Calculations on D8₈ Mn5Si3 with r2SCAN yield a lattice constant a of 6.961 Å and a lattice constant c of 4.822 Å. Experiment gives it a = 6.897, c = 4.808 Å (diffraction).
Calculations on EuTiO3 (space group Pm-3m, cubic) with r2SCAN+D4 yield a lattice constant a of 3.891 Å. Experimentally, EuTiO3 (Pm-3m) has a = 3.897 Å (perovskite, cubic or pseudocubic cell).
With revPBE, we obtain for In6S7 (space group P21/m, monoclinic) a lattice constant a of 9.359 Å, a lattice constant b of 3.979 Å, a lattice constant c of 17.931 Å and a cell angle β of 102.49 degrees. Experiment gives it a = 9.088 Å (on the paper's own axes).
Calculations on Eu2W3O12 (space group C2/c, monoclinic) with PBE+U yield a lattice constant a of 7.835 Å, a lattice constant b of 11.643 Å, a lattice constant c of 11.617 Å and a cell angle β of 109.73 degrees.
Calculations on monoclinic NiP2 (space group C2/c) with PBE yield a lattice constant a of 6.520 Å, a lattice constant b of 5.609 Å, a lattice constant c of 5.627 Å and a cell angle β of 119.47 degrees. Experiment gives NiP2 (C2/c) a = 6.374, b = 5.616, c = 5.629 Å (single crystal, 100 K, single-crystal X-ray diffraction, on the paper's own axes).
With B3LYP, we obtain for Ba2HgS5 (space group Pnma) a lattice constant a of 12.382 Å, a lattice constant b of 8.982 Å and a lattice constant c of 8.631 Å. In experiments on Ba2HgS5 (Pnma), a = 12.19, b = 8.677, c = 8.371 Å (293 K, diffraction, on the paper's own axes).
Calculations on skutterudite IrSb3 with revPBE yield a lattice constant a of 9.435 Å. Experiment gives it a = 9.249 Å (CoAs3 type (skutterudite)).
With HSEsol, we obtain for rocksalt MnO (space group Fm-3m, cubic) a lattice constant a of 4.385 Å. As measured, it has a = 4.43 Å (cubic).
With HSEsol, we obtain for rocksalt RbF (space group Fm-3m, cubic) a lattice constant a of 5.588 Å. As measured, it has a = 5.63 Å (NaCl structure, x-ray diffraction).
Calculations on Na2Be4(B2O5)(BO3)2 (space group P1) with BLYP yield a lattice constant a of 8.943 Å, a lattice constant b of 13.026 Å, a lattice constant c of 15.450 Å, a cell angle α of 89.98 degrees, a cell angle β of 89.97 degrees and a cell angle γ of 69.87 degrees.
Calculations on NbRh3 (space group Pm-3m) with vdW-DF2 yield a lattice constant a of 3.993 Å. Experimentally, NbRh3 (Pm-3m) has a = 3.857 Å (diffraction).
With HSE06+D3, we obtain for α-Li3N a lattice constant a of 3.509 Å and a lattice constant c of 3.741 Å. Experimentally, Li3N (P6/mmm) has a = 3.648, c = 3.875 Å (293 K, powder X-ray diffraction).
With optB88-vdW, we obtain for CsH2PO4 (space group P21/m) a lattice constant a of 4.932 Å, a lattice constant b of 6.256 Å, a lattice constant c of 7.782 Å and a cell angle β of 107.82 degrees. In the lab, CsH2PO4 (P21/m) shows a = 7.899, b = 6.325, c = 4.89 Å (200 K, experimental value quoted from Frazer et al., on the paper's own axes).
With PBE, we obtain for ScAu (space group Pm-3m) a lattice constant a of 3.405 Å. Measurements on it find a = 3.369 Å (experimental lattice constant quoted from earlier work).
With SCAN, we obtain for LaIr3 (space group R-3m, rhombohedral) a lattice constant a of 5.359 Å and a lattice constant c of 26.281 Å. In the lab, it shows a = 5.32, c = 26.34 Å (rhombohedral PuNi3 type, hexagonal setting, diffraction).
Calculations on cubic perovskite BaSnO3 with revPBE+D3 yield a lattice constant a of 4.153 Å. In experiments on it, a = 4.116 Å (cubic perovskite).
Calculations on Bi3(TeO6)(BO3) (space group P63, hexagonal) with BEEF-vdW yield a lattice constant a of 8.994 Å and a lattice constant c of 5.904 Å. When it is measured, a = 8.751, c = 5.898 Å (293 K, diffraction).
With HSE06, we obtain for Tl4Ta2S11 (space group P-1, triclinic) a lattice constant a of 8.229 Å, a lattice constant b of 9.215 Å, a lattice constant c of 13.336 Å, a cell angle α of 71.91 degrees, a cell angle β of 88.77 degrees and a cell angle γ of 84.14 degrees.
Calculations on Sc3CrO6 (space group R-3, rhombohedral) with vdW-DF2 yield a lattice constant a of 8.948 Å and a lattice constant c of 10.419 Å. As measured, Sc3CrO6 (R-3) has a = 8.82, c = 10.22 Å.
With PBE0, we obtain for tetragonal SrC2 (space group I4/mmm, tetragonal) a lattice constant a of 4.107 Å and a lattice constant c of 6.788 Å. Experimentally, it has a = 4.114, c = 6.766 Å (powder, diffraction).
Calculations on RbTbSe2 (space group R-3m, rhombohedral) with PBE0 yield a lattice constant a of 4.234 Å and a lattice constant c of 23.852 Å. In experiments on RbTbSe2 (R-3m), a = 4.22, c = 23.631 Å (153 K, diffraction).
Calculations on EuAuSb (space group P63/mmc) with AM05 yield a lattice constant a of 4.665 Å and a lattice constant c of 8.075 Å. In the lab, EuAuSb (P63/mmc) shows a = 4.669, c = 8.486 Å.
Calculations on orthorhombic CuTe with optB88-vdW yield a lattice constant a of 3.252 Å, a lattice constant b of 4.015 Å and a lattice constant c of 7.187 Å. As measured, it has a = 3.155, b = 4.092, c = 6.956 Å (diffraction, on the paper's own axes).
With HSE06+D3, we obtain for CuP2 (space group P21/c) a lattice constant a of 5.731 Å, a lattice constant b of 4.726 Å, a lattice constant c of 7.399 Å and a cell angle β of 113.00 degrees. Experiment gives it a = 5.8, b = 4.806, c = 7.526 Å (X-ray diffraction, on the paper's own axes).